## TiNiSi in F-43m
PBEsol results
Hill-averaged Poisson ratio: 0.251
polycrystalline longitudinal sound velocity: 7.534 km/s
S-wave velocity of the polycrystalline material: 4.346 km/s
Debye temperature from elastic constants: 596.2 K

## TiTaMo6 in P4/mmm, No. 123, at 6 GPa
PBE results
volume change: -2.429 %

## TiW in Cmmm, -1.5% uniaxial strain along [010]
WC results
N(E) within ~0.2 eV of E_F: 1.373 states/eV per atom
mean Fermi velocity ⟨v_F⟩: 4.110 10⁵ m/s

## VNCl in Cmmm, No. 65, at 4 GPa
r2SCAN+D3(BJ)-ATM results
N(E) within ~0.2 eV of E_F: 0.196 states/eV per atom
spin polarization near E_F: 47.06 %
largest local magnetic moment (spin contribution): 0.954 μ_B

## BaLaAu10 in Pmmm, No. 47
r²SCAN results
N(E) within ~0.4 eV of E_F: 0.388 states/eV per atom

## fcc nickel
PBE results
bulk modulus K: 200 GPa
lab value: bulk modulus 183 GPa (fcc, polycrystal)

## BiCu2InO4 in P2/m, No. 10
PBE results
lowest q = 0 optical phonon frequency ν_opt (minus sign if imaginary): 33.83 cm-1

## AlB2N2P in Imm2, No. 44, under biaxial strain of -2.4% in the (001) plane
PBEsol results
N(E) within ~0.2 eV of E_F: 0.110 states/eV per atom
E_strain: 15.83 meV/atom
half-trace of the in-plane stress tensor (compression negative): -8.489 GPa

## Cd2SeTe in P3m1, No. 156
Stillinger-Weber (force field) results
bulk modulus K: 47 GPa

## GaAlP2 in P3m1, No. 156, at 20 GPa
LDA results
V/N: 16.8 Å^3/atom

## Sr2HfTiO6 in P4/mmm, No. 123, ordered, space group P4/mmm, 67% unlike pairs
PBE results
remark: doubtful: it includes the strain energy of another functional's geometry
ΔE vs. Fm-3m order: 6.612 meV/atom

## InS (indium(II) sulfide) in P63/mmc, No. 194
GW (G0W0 from PBE) results
calculated electronic band gap: 1.48 eV
lab value: InS (orthorhombic, Pnnm): band gap 1.9 eV

## rhombohedral perovskite potassium metaniobate, -2% [0001] uniaxial strain
LDA results
V/N: 12.2 Å^3/atom
lab value: unstrained KNbO3 (P4mm): volume 12.98 Å³/atom (diffraction)

## WSeS (tungsten sulfide selenide) in P-6m2, No. 187, under biaxial strain of +1.2% in the (0001) plane
PBE+D3(BJ) results
lattice strain Δd/d_0 of the (0001) planes: -0.418 %

## K2ReI6 in Fm-3m
r²SCAN results
largest local magnetic moment (spin contribution): 2.532 μ_B

## perovskite-type YRh3B in Pm-3m, No. 221, under biaxial strain of +1.5% in the (110) plane
SevenNet-l3i5 (machine-learned potential) results
V/N: 15.2 Å^3/atom
lab value: unstrained YRh3B (Pm-3m): volume 14.44 Å³/atom (diffraction)

## L12 Ag3Au in Pm-3m, No. 221
PET-OMat-S (machine-learned potential) results
bulk modulus K: 97 GPa

## SnHfO3 in R-3, +1.5% biaxial strain in the (0001) plane
r2SCAN+rVV10 results
calculated direct band gap: 3.552 eV

## CrMoC2 in R-3m, No. 166, under biaxial strain of -2% in the (0001) plane
MACE-MPA-0 (machine-learned potential) results
V/N: 9.2 Å^3/atom

## RbYOSe in Pmm2, No. 25, in the RbLaOSe lattice
MACE-MPA-0 (machine-learned potential) results
bulk modulus K: 25 GPa

## MgZn3O4 in Pmm2, No. 25, under biaxial strain of +1.5% in the (001) plane
revPBE results
calculated direct band gap: 1.400 eV
lab value: Mg0.25Zn0.75O (alloy, wurtzite, P63mc): band gap 3.8 eV (film, 300 K, optical absorption)

## GaAlN2 in Pm, No. 6
r²SCAN results
E_f: -1.18 eV per atom

## MgGa2P2 in P63/mmc, No. 194
PBE results
N(E) within ~0.2 eV of E_F: 0.062 states/eV per atom
Hill shear modulus: 42.04 GPa
Hill-averaged Young's modulus: 104.5 GPa
elastic constant C11: 133.9 GPa
elastic constant C12: 37.45 GPa
elastic constant C13: 32.93 GPa

## Ti2SiGe in Pmmm, No. 47, under biaxial strain of -1.5% in the (001) plane
PBE results
V/N: 15.3 Å^3/atom